Calculated properties

- cubic perovskite BaFeO3: PBEsol DOS within ~0.4 eV of EF 0.248 states/eV per atom, electron spin polarization in an energy window around EF -24.01 %, maximum site-projected spin moment 2.779 μB
- Bi2S3O12 (No. 15), substitutional P impurity at the O site (site 3 of 6), sublattice concentration 1/24: N12-SX calculated widest gap in the density of states around EF 2.519 eV, calculated ε(lowest unoccupied) − ε(highest occupied) 2.519 eV, M_tot per cell 1 μB, maximum site-projected spin moment 0.415 μB
- La4RuIr (No. 65): PBEsol+DMFT max. long-lived d moment (PM state) 0.030 μB, max. instantaneous d moment 1.446 μB, quasiparticle mass enhancement 1/Z 1.010
- Pt4Ag (No. 87): HSE06 (remark: doubtful: it includes the strain energy of another functional's geometry) ΔEf 0.01 eV per atom
- ZrTi2GeO8 (Cmm2): rigid-ion Morse (force field) atomic volume 10.8 A^3/atom
- ordered Cd0.25Mg0.75S0.75Se0.25 (No. 38): r2SCAN atomic volume 24.1 A^3/atom
- ZrTiC (C2/m), (001) surface, 10.8 Å film: vdW-DF-cx DOS within ~0.2 eV of EF 0.939 states/eV per atom
- Ag13In2 (No. 2): PET-OMAD-S (machine-learned potential) lowest ω_opt(Γ) (< 0 if imaginary) 58.82 cm⁻¹
- UIrSn(10-10) surface (No. 189), 18.9 Å thick film: PBEsol work function 3.30 eV
- ordered ZnS0.2Se0.4Te0.4(100) surface (No. 119), 4.1 Å thick film: LDA (remark: doubtful: it includes the strain energy of another functional's geometry) E_surf 0.47 J/m2
- Ta4V9 (No. 166), substitutional Mn impurity at the vanadium site (6-fold site), sublattice concentration 1/36: HSE06 (remark: doubtful: the cell isn't fully relaxed) substitution energy E_sub 1.06 eV
- rutile NiF2 (P42/mnm): HSE06 calculated widest gap in the density of states around EF 5.978 eV, calculated ε(lowest unoccupied) − ε(highest occupied) 5.978 eV, maximum site-projected spin moment 1.793 μB [experiment: band gap = 9.0 eV, ordered moment = 1.99 μB (rutile, powder, for Ni, neutron diffraction)]